Calculated properties

At the PBE0 level, chalcopyrite CuGaSe2 (I-42d) shows a calculated minimum direct band gap of 1.970 eV. As measured, it has a band gap of 1.63 eV.
According to rev-vdW-DF2, 2H-MoS2 (P63/mmc) (at 0.5 GPa) has an average volume per atom of 17.7 A^3/atom. When MoS2 (P63/mmc) at ambient pressure is measured, the volume is 17.73 Å³/atom (diffraction).
According to PBEsol, Hf2TiNb2N5 (R3m) has a formation energy from the elements of -1.67 eV atom⁻¹.
According to r2SCAN, Cs2NaBiI6 (P4/mmm) (P4/mmm configuration, 33% heteroatomic pairs) has a calculated density of 4.298 g/cc and a mean NN distance of 3.250 Å.
At the PET-OMat-S (machine-learned potential) level, Co5Pd (Amm2) (+3% biaxial strain parallel to (001), zero out-of-plane strain) shows a strain energy per atom of 26.22 meV/atom and a ⟨σ_∥⟩ (tension positive) of 11.24 GPa.
At the LDA level, IrPdSi2 (Pmc21) shows an electronic density of states near the Fermi level (within about 0.2 eV) of 0.205 states/eV per atom.
According to PBE, PtNi7Si8 (Cm) (+3% uniaxial strain along [010], other dimensions held) has an electronic density of states near the Fermi level (within about 0.4 eV) of 0.306 states/eV per atom and a uniaxial stress σ (positive in tension) of 6.064 GPa.
At the PBEsol level, Cu6ZnGe (P-6m2) (ε = +2% along [0001], all other strain components zero) shows a mean NN distance of 2.558 Å, a shortest center-to-vertex distance in the Ge coordination polyhedron of 2.574 Å and a longest Ge–X distance (X = first-shell neighbor) of 2.609 Å.
According to r2SCAN, Cd4S3Se (P3m1) has an average volume per atom of 26.3 A^3/atom.
At the rev-vdW-DF2 level, ScGe2SbTe5 (P3m1) (+3% biaxial strain parallel to (0001), zero out-of-plane strain) shows a mean NN distance of 2.977 Å, a shortest center-to-vertex distance in the Te coordination polyhedron of 2.914 Å and a longest Te–X distance (X = first-shell neighbor) of 3.292 Å.
At the PBEsol level, LaSi2 (I4/mmm) shows a lowest Γ-point phonon frequency excluding acoustic modes (imaginary reported as negative) of 183.9 1/cm.
According to HSE06@PBE, Ga3AlN4 (Cm) (ε = +2.4% along [001], all other strain components zero) has a calculated energy band gap of 3.50 eV. Experiment gives Ga3AlN4 (alloy, P63mc) a band gap of 3.95 eV (film, 106 nm, 300 K, spectroscopic ellipsometry).
According to rSCAN, CoFe (Pm-3m) (+2% uniaxial strain along [111], other dimensions held) has a net magnetization of 2.41 Bohr magnetons per atom. Measurements on unstrained CoFe (ordered CsCl type, Pm-3m) find a saturation moment per atom of 2.5 μB (298 K, atomically ordered, approximate value).
According to PBEsol, GeSi5N8 (Pm) (+1.6% biaxial strain in the (001) plane, other dimensions held) has a ⟨σ_∥⟩ (tension positive) of 8.348 GPa.
At the r2SCAN level, TiW3Co8 (P-4m2) shows an electronic density of states near the Fermi level (within about 0.4 eV) of 1.060 states/eV per atom, a spin polarisation near the Fermi level of -17.73 % and a maximum local spin moment of 1.803 μB.
According to PBE, AsTe (Fm-3m) (+0.8% uniaxial strain parallel to [111]) (remark: doubtful) has an electronic density of states near the Fermi level (within about 0.2 eV) of 0.570 states/eV per atom and an average Fermi velocity of 14.30 10⁵ m/s.